Calculated properties

Q: What does r2SCAN give for Ga2SnTe in I-42d (+3% axial strain in the [100] direction)?
A: The cell parameter along the c axis is 12.40 Å, the mass per unit volume is 5.289 g/cm^3, the avg. NN distance r_NN is 2.666 Å, the shortest bond length from Te to its first coordination sphere is 2.763 Å, the d_max from Te to its first coordination shell is 2.776 Å and the mean ε_trans is -0.907 %.

Q: What does HSE06+D3 give for C2H3P in Cmc21 (at p = 3 GPa) (remark: doubtful: two programs disagree under rVV10)?
A: The cell parameter along the c axis is 8.906 Å.

Task: estimate the r2SCAN result for HfFeSi in P4/nmm (remark: doubtful).
Answer: cell parameter along the c axis 6.119 Å

Q: What does r2SCAN+D3(BJ) give for C8H8OS2 in P-1?
A: The cell parameter along the c axis is 8.078 Å, the mass per unit volume is 1.577 g/cm^3, the avg. NN distance r_NN is 1.213 Å, the shortest bond length from C to its first coordination sphere is 1.088 Å and the d_max from C to its first coordination shell is 1.504 Å.

Task: estimate the r2SCAN result for LaIrAs in I41md (-3% axial strain in the [100] direction).
Answer: cell parameter along the c axis 15.11 Å, mass per unit volume 10.23 g/cm^3, avg. NN distance r_NN 2.703 Å, shortest bond length from La to its first coordination sphere 3.192 Å, d_max from La to its first coordination shell 3.353 Å and mean ε_trans 1.068 %

Task: estimate the r2SCAN result for Zr2MoGe2 in P4/mbm (+1% (100) biaxial strain).
Answer: cell parameter along the c axis 3.867 Å, mass per unit volume 7.802 g/cm^3, avg. NN distance r_NN 2.632 Å, shortest bond length from Ge to its first coordination sphere 2.546 Å, d_max from Ge to its first coordination shell 2.863 Å and strain perpendicular to the (100) plane -0.998 %

Q: What does r2SCAN give for Sc5Ag4Al in P4/mmm (+1.5% (100) biaxial strain)?
A: The cell parameter along the c axis is 17.34 Å, the mass per unit volume is 5.663 g/cm^3, the avg. NN distance r_NN is 2.952 Å, the shortest bond length from Al to its first coordination sphere is 2.966 Å, the d_max from Al to its first coordination shell is 2.966 Å and the strain perpendicular to the (100) plane is -1.986 %.

Q: What does r2SCAN+rVV10 give for C5H12Cl2N2Pd in P212121 (at p = 4.5 GPa) (remark: doubtful: two programs disagree under rVV10)?
A: The cell parameter along the c axis is 11.51 Å.
In experiments on C5H12Cl2N2Pd (P212121), a = 7.213, b = 10.595, c = 11.664 Å (150 K, diffraction, on the paper's own axes).

Task: estimate the r2SCAN+D3(BJ) result for CFN in Imm2 (at p = 3 GPa).
Answer: cell parameter along the c axis 5.122 Å, mass per unit volume 1.927 g/cm^3, avg. NN distance r_NN 1.184 Å, shortest bond length from N to its first coordination sphere 1.154 Å, d_max from N to its first coordination shell 1.154 Å and volumetric change -18.93 %

Q: What does r2SCAN give for CeNi2P2 in I4/mmm (+0.8% (100) biaxial strain)?
A: The cell parameter along the c axis is 9.401 Å, the mass per unit volume is 7.276 g/cm^3, the avg. NN distance r_NN is 2.425 Å, the shortest bond length from P to its first coordination sphere is 2.274 Å, the d_max from P to its first coordination shell is 2.385 Å and the strain perpendicular to the (100) plane is -0.534 %.

Q: What does r2SCAN give for Ti3C2As in P63/mmc (-1% biaxial strain in the (10-10) plane)?
A: The cell parameter along the c axis is 16.75 Å, the mass per unit volume is 5.562 g/cm^3, the avg. NN distance r_NN is 2.206 Å, the shortest bond length from Ti to its first coordination sphere is 2.107 Å, the d_max from Ti to its first coordination shell is 2.235 Å and the strain perpendicular to the (10-10) plane is 1.062 %.

Task: estimate the PBEsol result for Hf2FeAl in P4/mmm (remark: doubtful).
Answer: cell parameter along the c axis 6.631 Å

Task: estimate the r2SCAN result for 2H-YCuO2 in P63/mmc (-2.4% (10-10) biaxial strain).
Answer: cell parameter along the c axis 11.10 Å, mass per unit volume 5.132 g/cm^3, avg. NN distance r_NN 1.904 Å, shortest bond length from Cu to its first coordination sphere 1.789 Å, d_max from Cu to its first coordination shell 1.789 Å and strain perpendicular to the (10-10) plane 2.080 %
When unstrained YCuO2 (P63/mmc) is measured, a = 3.522, c = 11.42 Å (powder).

Task: estimate the HSE06+D3 result for cyclohexasulfur (S) (remark: doubtful: two programs disagree under rev-vdW-DF2).
Answer: cell parameter along the c axis 4.532 Å
When it is measured, a = 10.818, c = 4.28 Å (rhombohedral S6, hexagonal axes).

Q: What does HSE06 give for La5AgS8 in I-4 (+1.6% (100) biaxial strain)?
A: The cell parameter along the c axis is 8.884 Å, the mass per unit volume is 5.242 g/cm^3, the avg. NN distance r_NN is 2.851 Å, the shortest bond length from La to its first coordination sphere is 2.860 Å, the d_max from La to its first coordination shell is 3.303 Å and the strain perpendicular to the (100) plane is -1.119 %.

Q: What does r2SCAN give for MAX-phase V2GaC (+1% axial strain in the [1-100] direction)?
A: The cell parameter along the c axis is 12.74 Å, the mass per unit volume is 6.435 g/cm^3, the avg. NN distance r_NN is 2.180 Å, the shortest bond length from Ga to its first coordination sphere is 2.692 Å, the d_max from Ga to its first coordination shell is 2.939 Å and the mean ε_trans is -0.220 %.
When unstrained V2GaC (MAX phase, P63/mmc) is measured, a = 2.93, c = 12.84 Å. When unstrained V2GaC (P63/mmc) is measured, the density is 6.39 g/cm³ (theoretical density from lattice parameters).